Simulation summary

The (10-11) surface of VNi6Ge6 [P6/mmm] (3.8 Å film) was studied in r2SCAN+rVV10, where its net spin moment equals 0.29 μB/atom.
A (100)-oriented surface of tetragonal OsRb<sub>2</sub>Cl<sub>4</sub>Br<sub>2</sub> [I4/mmm] (slab thickness = 10.7 Å) was studied in DFT (LDA), where its net spin moment equals 0.22 μB/atom.
A neutral Te vacancy in Y4N2STe2 [C2/m] (27-atom cell, from the pure elements) was studied in r2SCAN+D3(BJ)-ATM (remark: doubtful: it includes the strain energy of another functional's geometry), where its defect formation enthalpy ΔH<sub>f</sub> equals 3.85 eV.
Measurements on Al2BaO4 (P6322) find a volume of 14.82 Å³/atom (diffraction). Within DFT (r2SCAN), monoclinic Al<sub>2</sub>BaO<sub>4</sub> [P2<sub>1</sub>/m] is found to have an atomic volume of 12.0 A^3/atom.
The Se<sub>C</sub> defect in H-phase AlTi<sub>2</sub>C (substituted fraction x = 1/8) was studied in DFT (PBEsol), where its density of states within about 0.4 eV of the Fermi energy equals 0.443 states/eV per atom.
A (001)-oriented surface of monoclinic SnVS<sub>4</sub> [P2<sub>1</sub>/c] (slab thickness = 9.3 Å) was studied in PET-OMat-S (machine-learned potential), where its specific surface energy equals 0.17 J m⁻².
A neutral Ni vacancy in LaScNiS3 [P21/m] (24-atom cell) was studied in mBEEF (remark: doubtful), where its total spin magnetic moment of the cell equals 0.329 μ_B and its maximum site-projected spin moment equals 0.148 μ_B.
Within DFT (r2SCAN), the O<sub>i</sub> (q = 0) defect in orthorhombic Ni<sub>5</sub>Pt<sub>3</sub> [Cmmm] (32-site supercell, μ_Pt at the Pt-rich limit) is found to have a defect formation enthalpy ΔH<sub>f</sub> of 0.13 eV.